crystal & symmetry & system & experimental value & functional & remark & result \\
\hline
MoAg & P2$_1$/m, #11 & - & - & HSE12s+SOC & - & calculated electronic band gap 0.00 eV \\
SrAuAg & P-1 & - & - & hybrid DFT (HSE06) & - & calculated electronic band gap 0.00 eV \\
Al$_4$GaPAs$_4$ & R3m, #160 & - & - & GFN1-xTB (tight binding) & without LO-TO splitting & highest optical phonon frequency at Γ 374 cm-1 \\
Hf$_4$CB$_3$ & P4/mmm, #123 & - & - & LAK & - & calculated electronic band gap 0.00 eV \\
AgGa$_2$AsSe$_2$ & I$\bar{4}$m2, #119 & - & - & PET-OMat-S (machine-learned potential) & - & elastic stiffness coefficient c$_{44}$ 27.68 GPa; ν$_H$ 0.309; aggregate compressional wave velocity V$_P$ 3.961 km/s; polycrystalline transverse sound velocity 2.081 km/s; Debye temperature Θ$_D$ from the average sound velocity 236.2 K \\
La$_2$AuSi & Pmmm, #47 & - & - & WC & - & DOS near E$_F$ (about ±0.2 eV) 0.729 states/eV per atom; ⟨v$_F$⟩ 3.574 10⁵ m/s \\
AlInGa2As3Sb & Amm2 & under biaxial strain of +4.5% in the (001) plane & - & DFT (LDA) & - & strain energy 27.25 meV per atom; mean in-plane normal stress in the tension-positive convention 3.655 GPa \\
CoCuIn$_3$ & P3m1, #156 & - & - & SevenNet-0 (machine-learned potential) & - & volume 18.6 Å³/atom \\
NaTlAu$_2$Te$_2$ & P$\bar{3}$m1, #164 & - & - & DFT (r2SCAN) & - & heat of formation -0.43 eV atom⁻¹ \\
Zn$_2$CdC$_3$N$_6$ & C2/m, #12 & - & - & MS-B86bl & - & energy relative to the composition-weighted average of CdCN$_2$ and ZnCN$_2$ in their R$\bar{3}$m forms 10.49 meV per atom \\
Mg$_3$Hf$_2$TiIr$_3$Ga$_3$ & Imm2, #44 & +2.4% biaxial strain in the (001) plane & - & vdW-DF2 & - & strain energy 1.701 meV per atom; mean in-plane normal stress in the tension-positive convention 0.814 GPa \\
V$_3$W$_5$ & Im$\bar{3}$m, #229 & - & - & r²SCAN+rVV10 & - & volume 14.7 Å³/atom \\
lead(II) oxide (PbO) & P6$_3$/mmc, #194 & - & PbO (P4/nmm): volume = 19.64 Å³/atom (2 K, diffraction) & DFT (r2SCAN) & - & volume 17.9 Å³/atom \\
ruthenium monoboride (RuB) & P$\bar{6}$m2, #187 & +3.6% biaxial strain in the (11-20) plane, other dimensions held & - & DFT-PBEsol & - & DOS near E$_F$ (about ±0.2 eV) 0.294 states/eV per atom; ⟨v$_F$⟩ 6.210 10⁵ m/s; strain energy 61.50 meV per atom; mean in-plane normal stress in the tension-positive convention 25.34 GPa \\
ordered Hf$_{0.75}$Zr$_{0.25}$N & Cmmm, #65 & - & - & vdW-DF3-opt1 & - & heat of formation -2.02 eV atom⁻¹ \\
ordered Mo$_{0.5}$W$_{0.5}$Pt$_5$ & C2/m, #12 & - & - & EAM (force field) & - & polycrystalline transverse sound velocity 1.530 km/s; Debye temperature Θ$_D$ from the average sound velocity 207.6 K \\
two-layer pseudowollastonite (calcium metasilicate) & - & +2.4% uniaxial strain along [001] & unstrained CaSiO3 (C2/c): volume = 13.27 Å³/atom (diffraction) & rigid-ion Morse (force field) & - & volume 13.5 Å³/atom \\
KRbRuO$_2$Cl$_4$ & I$\bar{4}$m2, #119 & - & - & MACE-MPA-0 (machine-learned potential) & - & heat of formation -1.30 eV atom⁻¹ \\
Cu$_2$ScAlCl$_8$ & C2, #5 & - & - & DFT-PBEsol & doubtful: it relaxed to a cell whose proportions differ from the given one's by over 8% & aggregate compressional wave velocity V$_P$ 2.348 km/s; polycrystalline transverse sound velocity 1.437 km/s; Debye temperature Θ$_D$ from the average sound velocity 161.0 K \\
RbLi2SbBr6 & R-3 & +1.6% biaxial strain in the (0001) plane & - & DSH & - & calculated electronic band gap 4.96 eV \\
ordered In$_{0.4}$Ga$_{0.6}$N & I$\bar{4}$m2, #119 & - & - & DFT (r2SCAN) & - & electron band mass 0.10 m_e \\
tungsten triselenide (WSe$_3$) & Pm$\bar{3}$m, #221 & +1.6% biaxial strain in the (001) plane & - & PET-OMAD-S (machine-learned potential) & - & lowest optical phonon frequency at Γ (imaginary shown as negative) -61.28 cm-1 \\
SrZrRhAl & F$\bar{4}$3m, #216 & - & - & PET-OMat-S (machine-learned potential) & - & lowest optical phonon frequency at Γ (imaginary shown as negative) 109.3 cm-1 \\
BaCuTe2 & I-4m2 & - & - & DFT-PBEsol & - & lowest optical phonon frequency at Γ (imaginary shown as negative) 37.63 cm-1 \\